DFT results

At the DFT (PBEsol) level, the (100) facet of Hf2CuIn [I4/mmm, tetragonal] (slab thickness = 4.4 Å) shows an electron affinity of 4.10 eV.

According to DFT (PBEsol), the (11-20) surface of PdNiCu2 [R-3m] (6.5 Å film) has a mean distance to the nearest neighbour of 2.432 Å, a distance between the film's outermost nuclei of 5.418 Å and a shortest distance between two atoms of 2.296 Å.

According to DFT (r2SCAN), the neutral point defect v_In (site 1 of 2) in ordered Sc0.5In0.5N [Pmmm, orthorhombic] (24-atom cell, μi = μi(pure element)) has a formation energy of 5.05 eV.

At the PET-MAD-S 1.6 (machine-learned potential) level, the neutral point defect v_Se (site 2 of 3) in TaWSSe3 [P-6m2, hexagonal] (36-atom cell, μi = μi(pure element)) (remark: doubtful: it includes the strain energy of another functional's geometry) shows a formation energy of 3.03 eV.

According to DFT (r2SCAN), the (11-20) facet of Cr4AlGeC2 [P-6m2, hexagonal] (slab thickness = 5.7 Å) (remark: doubtful) has a largest spin moment on one atom of 2.510 μB.

At the DFT (PBEsol) level, the point defect Fe_Co in SrCo2Ga9 [P6/mmm, hexagonal] (substituted fraction x = 1/4) shows a density of states within about 0.4 eV of the Fermi level of 0.251 states/eV per atom.

According to DFT (r2SCAN), FrPbBi [Imm2, orthorhombic] (remark: doubtful) has a hole mass (harmonic mean over directions) of 0.596 m_e.

At the DFT (r2SCAN) level, a neutral Al-on-La antisite in La6Al2O [Fm-3m] (36-atom cell) shows a density of states within about 0.4 eV of the Fermi level of 0.932 states/eV per atom.

According to DFT (PBEsol), W4Pt5Cu [P4/mmm, tetragonal] has a formation energy of -0.23 eV/atom.

At the hybrid DFT (HSE06) level, S substituting for Se in Cu2CdSiSe4 [I-42m] (1 in 16) (remark: doubtful: it includes the strain energy of another functional's geometry) shows a substitution energy of -0.17 eV.

At the DFT (r2SCAN) level, the neutral point defect v_Sn (site 2 of 3) in Pb3Sn3SSe5 [P3m1, trigonal] (36-atom cell, μi = μi(pure element)) shows a formation energy of 0.86 eV.

At the hybrid DFT (HSE06) level, the (010) facet of Sc6GeS5 [C2/m, monoclinic] (slab thickness = 5.5 Å) shows a calculated band gap of 0.00 eV.

At the DFT (r2SCAN) level, a neutral P vacancy (site 5 of 6) in In3GaAl2P6 [Pm] (24-atom cell) shows a mean outward shift of the defect site's first shell of neighbours of -0.165 Å and a largest shift of a host atom of 0.707 Å.

According to DFT (PBEsol), the (010) facet of Au3In2Bi [Cmcm, orthorhombic] (slab thickness = 11.5 Å) has a calculated band gap of 0.00 eV.

According to DFT (r2SCAN), the (11-20) facet of ZnNbF6 [P312, trigonal] (slab thickness = 10.0 Å) has a mean distance to the nearest neighbour of 1.927 Å, a distance between the film's outermost nuclei of 10.37 Å and a shortest distance between two atoms of 1.776 Å.

According to PBEsol+D3(BJ), the (0001) surface of Mg3BN3 [P63/m] (6.7 Å film) has an electron affinity of 2.81 eV.

At the hybrid DFT (HSE06) level, the (10-10) surface of BaCu2Al [P63/mmc] (3.7 Å film) shows a calculated band gap of 0.00 eV.

According to DFT (PBEsol), Ga substituting for Cu in Rb2CuCl2Br2 [P21/c] (1 in 4) (remark: doubtful) has a net spin moment of the cell of 0.000 μB and a largest spin moment on one atom of 0.000 μB.

At the hybrid DFT (HSE06) level, FeRh4Si2 [R-3m, rhombohedral] shows a net magnetic moment of 0.64 μB/atom.

According to hybrid DFT (HSE06), the (10-10) facet of ScZrIn [P6_3/mmc, hexagonal] (slab thickness = 17.3 Å) has a work function of 3.61 eV.

According to DFT (r2SCAN), Cs substituting for Ba (next to 8 Ba, 4 Ca and 2 Sr) in Ba2SrCa [P4mm] (1 in 16) has a substitution energy of 0.74 eV.

At the DFT (PBEsol) level, the neutral point defect v_Pd (site 3 of 5) in MnPd14Ag [P4/mmm, tetragonal] (32-atom cell, μi = μi(pure element)) shows a formation energy of 1.64 eV.

According to r²SCAN+D3(BJ), a sheet of NbMoSe2Te2 [Cm] (2 layers) has a cleavage energy of 0.54 J/m2.

According to hybrid DFT (HSE06), the (110) facet of TiVRuSn [F-43m, cubic] (slab thickness = 11.1 Å) has a calculated band gap of 0.00 eV.

According to HISS, a (110)-cut slab of Zr3NbPd2 (around 10 Å thick, {110} surface in the parent cubic setting) has a work function of 3.99 eV.

At the GAM level, Sc4HfN5 [Immm, orthorhombic] (remark: doubtful: it includes the strain energy of another functional's geometry) shows a formation energy of -1.28 eV/atom.

According to B3LYP, the point defect Ag_Cu in CsCuBr3 (cesium tribromocuprate(II)) [C222_1, orthorhombic] (substituted fraction x = 1/8) has a calculated widest gap near the Fermi level of 3.191 eV and a calculated gap between filled and empty levels of 1.051 eV. As measured, undoped CsCuBr3 (orthorhombic, face-sharing octahedral dimers, C2221) has a band gap of 1.8 eV (powder, 300 K, diffuse reflectance UV-Vis).

At the DFT (LDA) level, Cd3Al2GaAs3Se3 [Cm, monoclinic] (remark: doubtful: it includes the strain energy of another functional's geometry) shows an energy of mixing from CdAlAsSe and CdGaAsSe in the R3m structure of 0.999 meV/atom.

According to hybrid DFT (HSE06), the point defect Ga_Pb in SrCaPb [Pnma, orthorhombic] (substituted fraction x = 1/8) (remark: doubtful: the moment doesn't fit the electron count, so bands are partly filled on this k-mesh) has a calculated gap between filled and empty levels of 0.000 eV, a net spin moment of the cell of 0.750 μB and a largest spin moment on one atom of 0.222 μB.

According to DFT (LDA), the (010) facet of K2PdS2 [Cmc2_1, orthorhombic] (slab thickness = 17.2 Å) has an ionization energy of 3.38 eV.

At the hybrid DFT (HSE06) level, a neutral K vacancy (next to 1 Sb) in K2Ca2SbBi [P4mm] (24-atom cell) shows a calculated widest gap near the Fermi level of 1.484 eV, a calculated gap between filled and empty levels of 0.000 eV, a net spin moment of the cell of 1 μB and a largest spin moment on one atom of 0.254 μB.

According to hybrid DFT (HSE06), FeCo2Ni [P4mm, tetragonal] has a net magnetic moment of 1.87 μB/atom.